{"compound": "Mg14ZrNi", "space_group": "P-6m2", "system": "neutral Mg vacancy (next to 12 Mg), 32-atom cell, from the pure elements", "method": "DFT (r2SCAN)", "formation energy [eV]": 0.87}
{"compound": "ordered PbS0.2Te0.8", "space_group": "Immm, no. 71", "method": "hybrid DFT (HSE06)", "E_f [eV atom⁻¹]": -0.46}
{"compound": "SnSi5N8", "space_group": "F-43m", "method": "AFQMC", "E_coh [eV atom⁻¹]": 5.584}
{"compound": "Sr3YZn4", "space_group": "P4/mmm, no. 123", "method": "hybrid DFT (HSE06)", "remark": "doubtful: it includes the strain energy of another functional's geometry", "E_f [eV atom⁻¹]": -0.18}
{"compound": "Cr3CAs", "space_group": "Cmcm, no. 63", "system": "(110) facet, film thickness 8.4 Å", "method": "hybrid DFT (HSE06)", "remark": "not the ground state; doubtful", "work function φ [eV]": 3.89}
{"compound": "SrCo2Ga2", "space_group": "P4/nmm", "method": "optB88-vdW", "D(E) averaged from about 0.2 eV below to about 0.2 eV above E_F [states/eV per atom]": 0.633}
{"compound": "ordered Ti0.5Hf0.5PtSe4", "space_group": "P2/m, no. 10", "method": "rev-vdW-DF2", "theoretical band gap [eV]": 0.00}
{"compound": "La2PdCu", "space_group": "Amm2, no. 38", "system": "(010) facet, film thickness 7.9 Å", "method": "DFT-PBEsol", "surface energy per unit area [J/m2]": 1.05}
{"compound": "Cd6SSe2Te3", "space_group": "Cm, no. 8", "system": "Hg_Cd defect (site 5 of 6), 1-in-18 replacement", "method": "hybrid DFT (HSE06)", "remark": "doubtful: it includes the strain energy of another functional's geometry", "substitutional energy [eV]": 0.99}
{"compound": "PdAuNiSn2", "space_group": "P3m1, no. 156", "system": "(11-20) facet, film thickness 6.5 Å", "method": "hybrid DFT (HSE06)", "remark": "doubtful: it includes the strain energy of another functional's geometry", "surface energy per unit area [J/m2]": 0.92}
{"compound": "SiTe", "space_group": "R-3m, no. 166", "method": "hybrid DFT (HSE06)", "theoretical band gap [eV]": 0.00, "observed": "SiTe (amorphous): optical gap 1.24 eV (mobility edge to mobility edge transition, pump-probe reflectivity)"}
{"compound": "Sc3Pd2Zn", "system": "(110) slab, ≈9 Å thick, Pd → Au substitution at the outermost Pd sites", "method": "hybrid DFT (HSE06)", "work function φ [eV]": 3.75}
{"compound": "MgFe2", "space_group": "P6_3/mmc, no. 194", "system": "(10-10) facet, film thickness 4.1 Å", "method": "DFT-PBEsol", "surface energy per unit area [J/m2]": 1.70}
{"compound": "MnBiS2Cl", "space_group": "Pnma, no. 62", "method": "DFT (r2SCAN)", "remark": "not the ground state", "V/N [Å^3/atom]": 22.7, "observed": "volume 22.68 Å³/atom (diffraction)"}
{"compound": "La2CoSi", "space_group": "R3m, no. 160", "system": "(11-20) facet, film thickness 8.1 Å", "method": "HISS", "remark": "doubtful: it includes the strain energy of another functional's geometry", "surface energy per unit area [J/m2]": 0.94}
{"compound": "CsGeSbBr6", "space_group": "P312, no. 149", "system": "(11-20) facet, film thickness 7.2 Å", "method": "hybrid DFT (HSE06)", "theoretical E_g^dir [eV]": 3.561}